rhombohedral F6 Ni1 Sc1 (R-3) | DFT-r2SCAN | volume 13 Å^3/atom
1T-TaS2, (0001)-plane biaxial strain: +2.4%, cell clamped out of plane | HSE06+D3(BJ) | D(E) averaged from about 0.2 eV below to about 0.2 eV above E_F 0.465 states/eV per atom | average Fermi velocity 5.843 10⁵ m/s | total energy per atom referenced to zero strain 15.16 meV per atom | mean in-plane stress (negative in compression) 5.474 GPa
Mg2Hg3SeTe4 (R3m) | DFT-r2SCAN | min. optical phonon freq. at Γ (imag. as negative) 15.68 cm^-1
RbKH2 (R3m) | DFT-r2SCAN | E_form -0.3 eV per atom
tetragonal Al1 Hf2 Pt2 Sb1 (I-42d) | PET-OMAD-S (machine-learned potential) | E_form -1.0 eV per atom
trigonal Ag2 Cu1 Pt3 (P-3m1), uniaxial ε_[11-20] = +2%, ε_⊥ = 0 | DFT-PBEsol | calculated band gap 0.0 eV
BaCd2O3 (Immm) | DFT-r2SCAN | E_form -1.7 eV per atom
orthorhombic Hf1 Si1 (Cmcm) | DFT-HSE06 | D(E) averaged from about 0.2 eV below to about 0.2 eV above E_F 0.207 states/eV per atom | average Fermi velocity 5.764 10⁵ m/s
rhombohedral Ga1 Ge3 H12 N1 (R3m) | r²SCAN+D3(BJ) | calculated band gap 4.7 eV
trigonal Al1 Ga2 N3 (P3m1) | GW (G0W0@HSE06) | calculated direct gap E_g,dir 4.206 eV [measured: Al1 Ga2 N3 (alloy, P63mc): band gap 4.09 eV (film, photoluminescence peak)]
Cu2AlBSe4 (I-4), +3% uniaxial strain along [001] | DFT-HSE06 (remark: without LO-TO splitting) | highest phonon wavenumber at q = 0 (without LO–TO splitting) 562 cm^-1
Pb3SSeTe (P3m1) | PET-OMat-S (machine-learned potential) | volume 31 Å^3/atom
tetragonal Cu2 Ir1 Pt1 (P4mm) | DFT-PBEsol (remark: without LO-TO splitting) | highest phonon wavenumber at q = 0 (without LO–TO splitting) 245 cm^-1
tetragonal Hf2 Mn1 Rh1 (P4/mmm), uniaxial ε_[110] = +1.6%, ε_⊥ = 0 | DFT-HSE06 | D(E) averaged from about 0.2 eV below to about 0.2 eV above E_F 0.228 states/eV per atom | total energy per atom referenced to zero strain 4.005 meV per atom | uniaxial stress σ (positive in tension) 4.858 GPa
tetragonal As1 Fe2 P1 Sr1 (I4mm) | DFT-HSE06 | volume 17 Å^3/atom
Mg3ZnZr4Bi4 (I4mm) | DFT-PBEsol | D(E) averaged from about 0.4 eV below to about 0.4 eV above E_F 0.431 states/eV per atom | Hill-averaged shear modulus G_H 32.18 GPa | Young's modulus E in the Hill approximation 82.82 GPa | highest phonon frequency at q = 0 for the cell used in the calculation 244.8 cm^-1 | enthalpy of mixing ΔH_mix from the P4/nmm end members MgZrBi and ZnZrBi 8.513 meV per atom | polycrystalline Poisson's ratio ν (Hill average) 0.287
tetragonal ordered Ca0.5Sr1.5Zn (P4mm) | DFT (LDA) | volume 32 Å^3/atom
rhombohedral ordered Sn0.5Ge0.2Si0.3 (R3m) | DFT-r2SCAN | bulk elastic modulus 55 GPa
β-BeO, -2% biaxial strain parallel to (110) | DFT-r2SCAN | volume 7 Å^3/atom [measured: unstrained BeO (P42/mnm): volume 6.97 Å³/atom (diffraction)]
B1 TaC, under +1.5% shear between [001] and [110] | DFT-PBEsol | λ_e-ph 0.767 | electronic MFP λ_e (T = 300 K) 4.715 nm [measured: unstrained TaC (rock salt, Fm-3m): electron–phonon coupling constant 0.65 (powder, by McMillan's formula, specific heat and Tc with McMillan formula)]
triclinic Ga1 O1 P1 S3 (P1), uniaxial ε_[001] = +2.4%, ε_⊥ = 0 | evGW@r²SCAN | calculated direct gap E_g,dir 5.513 eV
Ni8Sn (I4/mmm) | DFT-r2SCAN | min. optical phonon freq. at Γ (imag. as negative) 136.1 cm^-1
triclinic ordered RuAl0.75In2.25 (P1) | DFT-r2SCAN (remark: without LO-TO splitting) | highest phonon wavenumber at q = 0 (without LO–TO splitting) 350 cm^-1
trigonal S2 Se4 W1 Zr2 (P3m1) | rVV10 (remark: without LO-TO splitting) | highest phonon wavenumber at q = 0 (without LO–TO splitting) 319 cm^-1